First-principles data

1T-CrSe2, biaxially strained by +1.5% in the (0001) plane by rev-vdW-DF2 → total magnetic moment per atom 0.74 μ_B/atom
YScGaN3 (Cm), biaxially strained by +1.5% in the (001) plane by PBEsol → average volume per atom 12.1 Å^3/atom
AgCuAl2 (Pmm2) by MACE-MPA-0 (machine-learned potential) → polycrystalline shear modulus in the Voigt-Reuss-Hill approximation 34.85 GPa, isotropic Young's modulus in the Voigt–Reuss–Hill (VRH) scheme 93.50 GPa, νH 0.341, aggregate compressional wave velocity VP 4.831 km/s, transverse sound velocity vt of the polycrystalline aggregate 2.371 km/s, Debye temperature ΘD from the average sound velocity 320.8 K
Fe2GaSb (Pmn21) by PBEsol → heat of formation -0.01 eV atom⁻¹
PdNi (P-6m2), +1.5% biaxial strain in the (10-10) plane by MEAM (force field) → average volume per atom 13.4 Å^3/atom
Ti2SnO6 (C222) by PBEsol0 → calculated lowest direct band-gap energy E_dir 5.800 eV
Ag3FeP2O8 (C2/m) by r²SCAN → total magnetic moment per atom 0.00 μ_B/atom
VNbMo2 (P2/m), on the lattice of TaNbMo2 by revPBE → DOS within ~0.2 eV of EF 0.892 states/eV per atom, mean magnitude of the group velocity on the Fermi surface 4.455 10⁵ m/s
MnFePtNi5 (Amm2) by PBE → calculated bandgap 0.00 eV
WMo3S8 (P-6m2) by PBE+D3(BJ) → lattice parameter along the a axis 3.150 Å, c-axis lattice parameter 24.17 Å, density ρ 5.824 g/cc, mean NN distance 2.402 Å
BaSrZr2O6 (Amm2), (001)-plane biaxial strain: -1.5%, cell clamped out of plane by LDA → mean NN distance 2.164 Å, distance from zirconium to the closest atom in its first coordination shell 2.012 Å, longest Zr bond length in the first coordination shell 2.079 Å
Cd4SeTe3 (Pmm2) by r²SCAN → lattice parameter along the a axis 4.568 Å, cell length b 9.141 Å, c-axis lattice parameter 6.432 Å, density ρ 5.636 g/cc, mean NN distance 2.753 Å, distance from tellurium to the closest atom in its first coordination shell 2.821 Å
KYS2 (R-3m), biaxially strained by -1.5% in the (0001) plane by LDA → calculated bandgap 2.06 eV [observed: KYS2 (R-3m): band gap 4.01 eV (doped, band edge in photoluminescence excitation)]
WMoSe2Te2 (P3m1), at 1.5 GPa by GW (G0W0@PBE) (remark: doubtful) → calculated bandgap 0.40 eV
Rb4CuNiF8 (I4/mcm) by PBE+U → heat of formation -2.63 eV atom⁻¹
InAlAsSb (R3m) by PBE → lattice parameter along the a axis 4.384 Å, c-axis lattice parameter 21.37 Å, density ρ 4.741 g/cc, mean NN distance 2.582 Å, distance from aluminum to the closest atom in its first coordination shell 2.480 Å, longest Al bond length in the first coordination shell 2.685 Å
Se3Cl2 (P21/c), +1.2% strain applied along the [100] axis by PBE+D3(BJ) → strain energy 0.196 meV per atom, uniaxial stress (tension positive) 0.239 GPa
YCl (Pm-3m) by r2SCAN+rVV10 → average volume per atom 20.3 Å^3/atom
ZrSSe (P3m1) by r2SCAN+rVV10 (remark: doubtful: it includes the strain energy of another functional's geometry) → heat of formation -1.71 eV atom⁻¹
TiSiO4 (F-43m) by PBE → average volume per atom 20.9 Å^3/atom
LiCaHgAl (F-43m) by SevenNet-l3i5 (machine-learned potential) → average volume per atom 21.2 Å^3/atom
NiO, 2D form by r²SCAN → DOS within ~0.4 eV of EF 0.593 states/eV per atom, electron spin polarization in an energy window around EF -55.27 %, maximum spin magnetic moment on a single atom 1.162 μB
Ta2O5 (Cmmm), +1.6% uniaxial strain along [100], other dimensions held by r²SCAN → direction-averaged hole mass mh (harmonic mean) 2.159 mₑ, strain energy 3.956 meV per atom, uniaxial stress (tension positive) 6.002 GPa
AlGa3P4 (P-43m) by PBEsol (remark: without LO-TO splitting) → highest Γ-point phonon frequency 430 cm-1
MnP-type PdSi (Pnma) by PBEsol → DOS within ~0.2 eV of EF 0.238 states/eV per atom
ZnCd3Te4 (P-43m) by LDA → calculated lowest direct band-gap energy E_dir 0.753 eV
2H-AlP, biaxially strained by +2% in the (0001) plane by GW (G0W0@PBE) → calculated bandgap 2.57 eV [observed: unstrained AlP (phase not stated): band gap 2.45 eV (approximate)]
La2ScAlO6 (R-3), biaxially strained by +0.8% in the (0001) plane by PBEsol → direction-averaged hole mass mh (harmonic mean) 0.996 mₑ, strain energy 1.606 meV per atom, mean in-plane stress σ∥ (positive = tensile) 2.960 GPa
Ga4PAs2Sb (Pmm2) by LDA → average volume per atom 22.8 Å^3/atom
Bi2Te3 (R-3m), at 4.5 GPa by PBE+D3(BJ) → average volume per atom 30.8 Å^3/atom [observed: Bi2Te3 (R-3m) at ambient pressure: volume 33.95 Å³/atom (diffraction)]
Nb2MoVO8 (Cmm2) by HSEsol (remark: not the ground state) → maximum spin magnetic moment on a single atom 1.392 μB
GaGeSbTe4 (I-4m2), on the lattice of ScGeSbTe4 by PBEsol → mean NN distance 2.934 Å, average of the 6 shortest interatomic distances from the Ga site 2.942 Å